First-principles data

HSEsol predicts that In3P2As [C222] has a theoretical widest gap near the Fermi level of 0.743 eV and a theoretical gap between filled and empty levels of 0.743 eV.

DFT (PBE) gives Zn substituting for Ga in InGaN2 [P3m1] (1 in 9) (remark: doubtful) a theoretical widest gap near the Fermi level of 0.260 eV. Measurements on In0.5Ga0.5N (alloy, wurtzite, P63mc) find a band gap of 1.75 eV (film, 295 K, optical absorption).

DFT (PBE) predicts that a Zn-for-Ga substitution (site 1 of 3) in Ga7P4As3 [R3] (site fraction 1/14) has a theoretical widest gap near the Fermi level of 1.180 eV and a theoretical gap between filled and empty levels of 0.000 eV.

B3LYP gives the neutral F vacancy in rutile MnF2 [P42/mnm] (cell size N_atoms = 24) a theoretical widest gap near the Fermi level of 2.170 eV, a theoretical gap between filled and empty levels of 1.548 eV, a net spin moment of the cell of 1 μB and a largest spin moment on one atom of 4.655 μB. Experiment gives undoped MnF2 (rutile, P42/mnm) a band gap of 9.0 eV.

DFT (PBEsol) gives Cu2InAlO4 [P-3m1] a theoretical widest gap near the Fermi level of 0.677 eV and a theoretical gap between filled and empty levels of 0.677 eV.

HSE03 predicts that ordered W0.5Mo0.5O3 [P4mm] has a theoretical widest gap near the Fermi level of 0.892 eV and a theoretical gap between filled and empty levels of 0.892 eV.

DFT (PBEsol) predicts that a Se-for-N substitution (site 2 of 8) in ordered Si1.5Ge1.5N4 [Pm] (6.25% Se doping) has a theoretical widest gap near the Fermi level of 1.575 eV and a theoretical gap between filled and empty levels of 0.000 eV.

DFT (PBEsol) gives MgZn2O3 [Cm] a theoretical widest gap near the Fermi level of 1.271 eV and a theoretical gap between filled and empty levels of 1.271 eV. In the lab, MgZn2O3 (alloy, P63mc) shows a band gap of 3.99 eV (film, optical transmission).